Simulation summary

Rb2AgVS4 [Fddd] (on the r2SCAN+rVV10 structure) was studied in G0W0@r2SCAN, where its calculated band gap equals 2.8 eV.
orthorhombic LaInO3 [Pnma] was studied in r2SCAN+D4, where its formation energy per atom equals -2.9 eV/atom.
ZnCo2O4 [Fd-3m] was studied in HSE06 (remark: the highest polar mode's), where its zone-center TO phonon frequency equals 688 cm⁻¹.
Within LDA, LuCo3B2 (lutetium cobalt boride) [P6/mmm] is found to have a unit-cell parameter a of 4.846 Å and a unit-cell parameter c of 2.947 Å. When it is measured, a = 4.959, c = 3.035 Å (298 K).
Within optB86b-vdW, KBH4 [P42/nmc] is found to have a mean atomic volume of 12 Å3/atom. Experimentally, it has a volume of 12.01 Å³/atom (diffraction).
Within HSE06, SrGa2S4 (strontium gallium sulfide) [Fddd] is found to have a formation energy per atom of -1.3 eV/atom.
Within HSE06, T′-Nd2CuO4 [I4/mmm] (on the r2SCAN+rVV10 structure) (remark: on the structure from r²SCAN+rVV10) is found to have a high-frequency dielectric constant ε_∞ of 4.72.
Within PBE, Hg2 O4 S1 [P2/c] is found to have a formation energy per atom of -0.9 eV/atom. As measured, it has a formation enthalpy of -740 kJ/mol (298.15 K, CODATA evaluation of measurements).
tetragonal KHF2 was studied in HSE06+D3, where its ω_max(Γ) with LO-TO splitting equals 1756 cm⁻¹.
CdI2-type CoBr2 was studied in revPBE (remark: it relaxed far from the starting structure), where its formation energy per atom equals -0.3 eV/atom. When it is measured, the formation enthalpy is -55.5 kcal/mol (298 K).
Gd4GaSbS9 [Aea2] was studied in revPBE+D3, where its calculated band gap equals 1.7 eV. Experiment gives it a band gap of 2.41 eV (orthorhombic).
Within optB86b-vdW, tetragonal NaBH4 [P42/nmc] (remark: in the model cell's axes, which needn't be the real crystal's) is found to have a C11 of 43.1 GPa, a C12 of 8.3 GPa, a C13 of 11.1 GPa, a C33 of 47.3 GPa, a C44 of 9.4 GPa and a C66 of 9.2 GPa.
Within PBEsol, CuB2O4 [I-42d] is found to have a high-frequency dielectric constant ε_∞ of 5.23.
Within revPBE, L21 Pd2HfGa is found to have a formation energy per atom of -0.7 eV/atom.
AlB2-type ScB2 [P6/mmm] was studied in MACE-MPA-0 (a learned potential that was trained on PBE), at its own relaxed structure and not DFT's, where its formation energy per atom equals -0.9 eV/atom. When it is measured, the formation enthalpy is -307 kJ/mol (298 K, solute-solvent drop calorimetry).
Within HSE06, CaZn2P2 (calcium zinc phosphide) [P-3m1] is found to have a formation energy per atom of -0.8 eV/atom.